compound	symmetry	functional	average volume per atom [A^3/atom]	experiment
SiI$_4$	Pa-3, #205	PBE	56.7	volume = 42.98 Å³/atom (diffraction)